As measured, BiSbO4 (C2/c) at ambient pressure has a volume of 12.86 Å³/atom (293 K, diffraction). PET-MAD-S 1.6 (machine-learned potential) gives BiSbO4 (P-1, triclinic) (at 5 GPa) a mean atomic volume of 13 Å^3/atom.
PET-MAD-S 1.6 (machine-learned potential) gives cubic Laves phase SrPd2 (Fd-3m, cubic) a G_VRH of 29.24 GPa, an E_Hill of 79.22 GPa, an elastic stiffness constant C11 of 118.0 GPa, an elastic stiffness constant C12 of 77.08 GPa, an elastic stiffness constant C44 of 37.18 GPa and a Poisson's ratio (Voigt–Reuss–Hill average) of 0.354.
PET-MAD-S 1.6 (machine-learned potential) gives ordered Sc0.4In0.2Ga0.4N (Immm, orthorhombic) (remark: without LO-TO splitting) a maximum zone-center phonon frequency (no LO-TO splitting) of 690 cm^-1.
In experiments on WSe2 (2H, P63/mmc) at ambient pressure, the band gap is 1.2 eV. GFN1-xTB (tight binding) predicts that 2H-WSe2 (P63/mmc) (at 1.5 GPa) has a calculated bandgap of 1.2 eV.
DFT (PBEsol) gives LaY3O6 (R32, rhombohedral) (R3 order with 38% unlike pairs) a mass density of 5.587 g/cm3, a mean NN distance of 2.239 Å, a lattice constant a of 5.861 Å and a c-axis lattice parameter of 30.07 Å.
As measured, ScN (Fm-3m) has a highest zone-centre phonon of 340.7 cm⁻¹ (film, spectroscopic ellipsometry). SevenNet-l3i5 (machine-learned potential) gives h-ScN (P6_3/mmc, hexagonal) (remark: without LO-TO splitting) a maximum zone-center phonon frequency (no LO-TO splitting) of 430 cm^-1.
r2SCAN meta-GGA predicts that RuNiGe4 (R-3m, rhombohedral) (+2% biaxial strain in the (10-10) plane, other dimensions held) has a density of states within about 0.2 eV of the Fermi energy of 0.475 states/eV per atom, a strain energy per atom of 10.57 meV per atom and an average in-plane stress (tensile positive) of 5.279 GPa.
DFT (PBE) gives ordered CdS0.5Se0.5 (Cm, monoclinic) a relative energy vs. Pm ordering of 3.048 meV per atom.